MgSc2ZrO6 (space group P4/mmm) | GGA-PBEsol | ρ: 4.150 g/cm³ | mean nearest-neighbor separation: 2.109 Å | lattice parameter a: 3.837 Å | c: 8.191 Å | mean distance d_avg of the 4 nearest atoms from the Mg site: 2.713 Å
HfVSn2S8 (space group C2/m, no. 12) | GGA-PBEsol | ρ: 4.586 g/cm³ | mean nearest-neighbor separation: 2.449 Å | lattice parameter a: 12.24 Å | b: 7.341 Å | c: 6.936 Å | conventional unit-cell parameter β: 122.8 °
Sc4Al3N7 (space group Cm, no. 8) | GGA-PBEsol | ρ: 4.224 g/cm³ | mean nearest-neighbor separation: 2.079 Å | lattice parameter a: 9.604 Å | b: 4.365 Å | c: 6.797 Å | conventional unit-cell parameter β: 98.15 °
CoAuAg6In4 (space group Cm, no. 8) | GGA-PBEsol | ρ: 10.67 g/cm³ | mean nearest-neighbor separation: 2.811 Å | lattice parameter a: 10.06 Å | b: 9.551 Å | c: 5.078 Å | conventional unit-cell parameter β: 119.7 °
WReS4 (space group P-6m2, no. 187) | PBE+D3(BJ) | ρ: 8.055 g/cm³ | mean nearest-neighbor separation: 2.401 Å | lattice parameter a: 3.147 Å | c: 11.98 Å | mean distance d_avg of the 6 nearest atoms from the Re site: 2.395 Å
Mg3GeZn2O6 (space group P3m1, no. 156) | GGA-PBEsol | ρ: 4.128 g/cm³ | mean nearest-neighbor separation: 1.985 Å | lattice parameter a: 3.276 Å | c: 16.11 Å | mean distance d_avg of the 4 nearest atoms from the Ge site: 2.203 Å
CsCl-type HfOs | GGA-PBEsol | ρ: 18.33 g/cm³ | mean nearest-neighbor separation: 2.789 Å | lattice parameter a: 3.221 Å | mean distance d_avg of the 8 nearest atoms from the Os site: 2.789 Å; vs experimental value: a = 3.239 Å (diffraction)
Hf2CoPt3Si4 (space group C222, no. 21) | GGA-PBE | ρ: 11.99 g/cm³ | mean nearest-neighbor separation: 2.445 Å | lattice parameter a: 5.541 Å | b: 10.06 Å | c: 5.535 Å | mean distance d_avg of the 4 nearest atoms from the Pt site: 2.431 Å
tungsten triselenide (space group P4/nmm, no. 129) | GGA-PBE | ρ: 4.587 g/cm³ | mean nearest-neighbor separation: 2.360 Å | lattice parameter a: 6.707 Å | Se-site bond distance averaged over the first neighbor shell: 2.417 Å
perovskite potassium iron trifluoride | GGA-PBE (remark: not the ground state) | ρ: 3.508 g/cm³ | mean nearest-neighbor separation: 2.252 Å | lattice parameter a: 4.159 Å | mean distance d_avg of the 6 nearest atoms from the Fe site: 2.079 Å; vs experimental value: a = 4.122 Å (perovskite, cubic or pseudocubic perovskite cell)
B20 cobalt monosilicide (space group P2_13, no. 198), (001) biaxial strain, ε = -4.5% | GGA-PBEsol | ρ: 7.200 g/cm³ | mean nearest-neighbor separation: 2.224 Å | d_min(Si–first shell): 2.224 Å | maximum distance from Si to its first-shell neighbors: 2.757 Å | ε_⊥ (normal to the (001) plane): 4.309 %; vs experimental value: unstrained CoSi (P213): density = 6.56 g/cm³ (300 K)
TiSn2HfO8 (space group P-1, no. 2) | GGA-PBEsol | ρ: 6.942 g/cm³ | mean nearest-neighbor separation: 2.003 Å | lattice parameter a: 4.742 Å | b: 5.675 Å | c: 5.691 Å | mean distance d_avg of the 6 nearest atoms from the Hf site: 2.070 Å
stishovite (SiO2) (space group P42/mnm), at 6 GPa | GGA-PBEsol | ρ: 4.314 g/cm³ | mean nearest-neighbor separation: 1.759 Å | minimum Si–neighbor distance d_min: 1.759 Å; vs experimental value: SiO2 (stishovite, P42/mnm) at ambient pressure: density = 4.28 g/cm³ (calculated from X-ray cell)
PdPtSeTe (space group Pmm2, no. 25) | GGA-PBEsol | ρ: 8.872 g/cm³ | mean nearest-neighbor separation: 2.488 Å | lattice parameter a: 3.801 Å | b: 3.808 Å | c: 6.571 Å | mean distance d_avg of the 4 nearest atoms from the Se site: 2.467 Å
Sb (space group P63/mmc) | PBE+D3(BJ) | ρ: 7.060 g/cm³ | mean nearest-neighbor separation: 3.089 Å | lattice parameter a: 4.043 Å | c: 4.046 Å | minimum Sb–neighbor distance d_min: 3.089 Å; vs experimental value: a = 3.33, c = 5.23 Å (diffraction); Sb (hexagonal, R-3m): density = 6.69 g/cm³ (293 K)
aluminium phosphide (space group Pa-3, no. 205) | GGA-PBEsol | ρ: 2.581 g/cm³ | mean nearest-neighbor separation: 2.330 Å | lattice parameter a: 6.681 Å | mean distance d_avg of the 4 nearest atoms from the P site: 2.390 Å; vs experimental value: AlP (cubic, F-43m): density = 2.4 g/cm³ (300 K)
AuSbS2 (space group R-3m, no. 166) | GGA-PBEsol | ρ: 8.013 g/cm³ | mean nearest-neighbor separation: 2.685 Å | lattice parameter a: 3.926 Å | c: 17.83 Å | mean distance d_avg of the 6 nearest atoms from the Au site: 2.659 Å
LuNi2Ga2C (space group I4/mmm, no. 139) | GGA-PBE (remark: doubtful) | ρ: 8.207 g/cm³ | mean nearest-neighbor separation: 2.198 Å | c: 14.27 Å | Ga-site bond distance averaged over the first neighbor shell: 1.966 Å
Sc5YN6 (space group C2/m) | GGA-PBEsol | ρ: 4.713 g/cm³ | mean nearest-neighbor separation: 2.234 Å | lattice parameter a: 16.67 Å | b: 3.208 Å | c: 5.560 Å | conventional unit-cell parameter β: 109.5 °
Pb2SnTiO6 (space group R3m, no. 160) | GGA-PBEsol | ρ: 8.670 g/cm³ | mean nearest-neighbor separation: 2.070 Å | lattice parameter a: 5.667 Å | c: 13.99 Å | minimum Pb–neighbor distance d_min: 2.458 Å
YNi2B2C (space group I4/mmm) | GGA-PBEsol | ρ: 6.290 g/cm³ | mean nearest-neighbor separation: 1.847 Å | lattice parameter a: 3.506 Å | c: 10.31 Å | mean distance d_avg of the 4 nearest atoms from the Y site: 2.479 Å; vs experimental value: a = 3.53, c = 10.57 Å (body-centered tetragonal, single crystal, x-ray diffraction)
Hg2ZnSSe2 (space group Cm, no. 8) | GGA-PBE | ρ: 6.748 g/cm³ | mean nearest-neighbor separation: 2.486 Å | lattice parameter a: 14.02 Å | b: 4.228 Å | c: 6.029 Å | conventional unit-cell parameter β: 115.3 °
KZn4SbO3 (space group P-6m2, no. 187) | GGA-PBE | ρ: 4.669 g/cm³ | mean nearest-neighbor separation: 2.153 Å | lattice parameter a: 6.533 Å | c: 4.525 Å | mean distance d_avg of the 6 nearest atoms from the Sb site: 2.826 Å
KTe2Se6 (space group R-3m, no. 166) | r²SCAN | ρ: 4.073 g/cm³ | mean nearest-neighbor separation: 2.705 Å | lattice parameter a: 9.512 Å | c: 23.98 Å | mean distance d_avg of the 6 nearest atoms from the K site: 3.700 Å
Mg2ScNbO6 (space group P4/mmm) | r²SCAN | ρ: 3.746 g/cm³ | mean nearest-neighbor separation: 2.070 Å | lattice parameter a: 3.950 Å | c: 8.025 Å | mean distance d_avg of the 4 nearest atoms from the Mg site: 2.474 Å
zinc dichloride (space group R-3m, no. 166) | rev-vdW-DF2 | ρ: 3.565 g/cm³ | mean nearest-neighbor separation: 2.472 Å | lattice parameter a: 3.560 Å | c: 17.35 Å | mean distance d_avg of the 6 nearest atoms from the Zn site: 2.472 Å; vs experimental value: ZnCl2 (α, I-42d): density = 2.91 g/cm³
GeSn3O8 (space group Immm) | GGA-PBEsol | ρ: 6.728 g/cm³ | mean nearest-neighbor separation: 1.969 Å | lattice parameter a: 6.257 Å | b: 6.617 Å | c: 6.638 Å | mean distance d_avg of the 6 nearest atoms from the Sn site: 2.056 Å
B1 rubidium bromide, uniaxially strained by -1% along [001] | GGA-PBEsol | ρ: 3.424 g/cm³ | mean nearest-neighbor separation: 3.397 Å | d_min(Rb–first shell): 3.397 Å | maximum distance from Rb to its first-shell neighbors: 3.435 Å | average transverse strain: 0.114 %; vs experimental value: unstrained RbBr (NaCl structure, Fm-3m): density = 3.349 g/cm³ (298 K, X-ray density, X-ray diffraction)
Cr2OSI2 (space group Pmm2, no. 25) | r2SCAN+rVV10 | ρ: 4.842 g/cm³ | mean nearest-neighbor separation: 2.367 Å | lattice parameter a: 3.557 Å | b: 4.418 Å | c: 8.857 Å | mean distance d_avg of the 2 nearest atoms from the I site: 2.693 Å
HgAlW2O8 (space group C2/c, no. 15) | GGA-PBEsol | ρ: 8.719 g/cm³ | mean nearest-neighbor separation: 1.897 Å | lattice parameter a: 9.548 Å | b: 11.42 Å | c: 5.053 Å | conventional unit-cell parameter β: 91.41 °
Sc3C2F (space group P-3m1), P3m1 order with 17% unlike pairs | r²SCAN | ρ: 3.669 g/cm³ | mean nearest-neighbor separation: 2.329 Å | lattice parameter a: 3.277 Å | c: 17.31 Å
HfGeSi2O8 (space group P222_1, no. 17) | r²SCAN | ρ: 5.833 g/cm³ | mean nearest-neighbor separation: 1.807 Å | lattice parameter a: 5.162 Å | b: 9.308 Å | c: 5.158 Å